Calculated properties

Calculations on CaMnS₃ [P6₃mc, No. 186] (constrained to the SrMnS₃ lattice) with PBE yield an average distance from each atom to its closest neighbor of 2.433 Å and a ⟨d_NN⟩ (Ca site, 12-fold coordination) of 3.358 Å. Calculations on AgLi₇O₄ [Cm, No. 8] with PBEsol yield a calculated band gap of 2.11 eV. Calculations on La₂RuAlO₆ [P4/mmm, No. 123] (at 3 GPa) with PBEsol yield a density of states within about 0.2 eV of the Fermi energy of 0.341 states/eV per atom, a spin polarisation near the Fermi level of -7.55 % and a maximum site-projected spin moment of 0.161 Bohr magnetons. With PBEsol, we obtain for LiCuO₂ [C2/m, No. 12] (at 10 GPa) a wavenumber of the lowest-lying optical phonon at the Brillouin zone centre (negative if imaginary) of 212.0 1/cm. With PBE, we obtain for Ce₂InO₂ [I4/mmm, No. 139] a density of states within about 0.2 eV of the Fermi energy of 1.347 states/eV per atom. With PBEsol, we obtain for MnFeCo₂ [P4mm, No. 99] (-1% uniaxial strain parallel to [100]) (remark: doubtful) a cell parameter along the c axis of 6.993 Å, a mass per unit volume of 9.328 g/cm3, an average distance from each atom to its closest neighbor of 2.403 Å, a smallest first-neighbour distance of cobalt of 2.403 Å, a distance from Co to its farthest first-shell neighbor of 2.457 Å and an average Poisson strain of 0.166 %. Calculations on Ca₂La [Fd3̄m, No. 227] with r2SCAN yield a density of states within about 0.2 eV of the Fermi energy of 2.457 states/eV per atom. Calculations on ordered Ge₀.₅Si₂.₅N₄ [Pm, No. 6] (+2% [010] uniaxial strain, lateral dimensions fixed) with PBEsol yield a calculated band gap of 3.44 eV. Calculations on tetragonal PbTiO3 [P4mm] (-0.5% biaxial strain in the (110) plane) with TPSS yield a calculated minimum direct energy gap of 2.229 eV. Calculations on K2TaNbO6 [Pmm2] (+1.2% shear strain between [001] and [100]) with PET-OMAD-S (machine-learned potential) (remark: doubtful: the cells may differ in a second way, such as a distortion that only some of them made, so their differences needn't come from the stated change) yield an energy difference ΔE with respect to the unstrained lattice of 0.129 meV per atom and a τ of 0.960 GPa. Calculations on YSc₂N₃ [P3̄m1, No. 164] (-1.6% uniaxial strain parallel to [11̄00]) with PBE yield an average Poisson strain of 0.331 %. With PBEsol, we obtain for In2GaAl2As5 [Imm2] a conduction-band effective mass of 0.04 m₀. With PBE, we obtain for Cd₄Al₆O₁₂S [I4̄3m, No. 217] (-2% uniaxial strain parallel to [111]) an a-axis length of 8.923 Å, a mass per unit volume of 3.908 g/cm3, an average distance from each atom to its closest neighbor of 1.882 Å, a smallest first-neighbour distance of oxygen of 1.765 Å, a distance from O to its farthest first-shell neighbor of 1.773 Å and an average Poisson strain of 0.651 %. As measured, unstrained Cd4Al6O12S (I-43m) has a = 8.82 Å (powder). With r2SCAN, we obtain for Al3B5N8 [Pmm2] (at 2 GPa) a conduction-band effective mass of 0.74 m₀. Calculations on Ta3AlC2 [P63/mmc] (+1.2% biaxial strain in the (10-10) plane) with PBE yield a cell parameter along the c axis of 19.49 Å, a mass per unit volume of 12.09 g/cm3, an average distance from each atom to its closest neighbor of 2.314 Å, a smallest first-neighbour distance of aluminum of 2.897 Å, a distance from Al to its farthest first-shell neighbor of 3.138 Å and a (101̄0) out-of-plane strain of -0.669 %. Experimentally, unstrained Ta3AlC2 (MAX phase, P63/mmc) has a = 3.09, c = 19.15 Å. Experimentally, unstrained Ta3AlC2 (P63/mmc) has a density of 12.2 g/cm³ (theoretical density from lattice parameters). Calculations on InGaAl₂S₅O [P1, No. 1] (+1.5% isotropic strain within the (001) plane) with HSE06 yield a calculated band gap of 2.25 eV. With GFN1-xTB (tight binding), we obtain for Ge₃C [P4̄m2, No. 115] (-1% uniaxial strain parallel to [100]) a density of states within about 0.2 eV of the Fermi energy of 0.067 states/eV per atom, an energy difference ΔE with respect to the unstrained lattice of 0.766 meV per atom and a uniaxial stress (+ tensile, − compressive) of -1.310 GPa. With PBEsol, we obtain for TiMoAlC [P3̄m1, No. 164] a density of states within about 0.2 eV of the Fermi energy of 0.304 states/eV per atom. With PBEsol, we obtain for HgZrTa₂O₈ [Cm, No. 8] a conduction-band effective mass of 0.78 m₀. Calculations on a sheet of Mg2Cd2I5Cl3 (+4% biaxial strain in its plane) with LAK yield an E_vac − E_VBM of 6.64 eV. Calculations on WC-type tantalum carbide [P6̄m2, No. 187] with PBE yield a density of states within about 0.2 eV of the Fermi energy of 0.837 states/eV per atom and an average electron speed at the Fermi level of 3.632 10⁵ m/s. Calculations on Li3Sb [Fm-3m] (+1.2% biaxial strain in the (111) plane) with PBEsol yield a harmonic mean of the directional hole effective masses of 0.274 m₀, an energy difference ΔE with respect to the unstrained lattice of 1.348 meV per atom and a ⟨σ_∥⟩ (tension positive) of 1.157 GPa. With PBEsol, we obtain for MnGe [P213] (on the lattice of RuGe) (remark: doubtful) a density of states within about 0.2 eV of the Fermi energy of 0.461 states/eV per atom and a spin polarisation near the Fermi level of -32.10 %. Calculations on CuInPI [I212121] (-3% biaxial strain in the (100) plane) with PBEsol yield an a-axis length of 5.969 Å, a cell length b of 5.830 Å, a cell parameter along the c axis of 11.82 Å, a mass per unit volume of 5.430 g/cm3, an average distance from each atom to its closest neighbor of 2.403 Å and a smallest first-neighbour distance of iodine of 2.679 Å.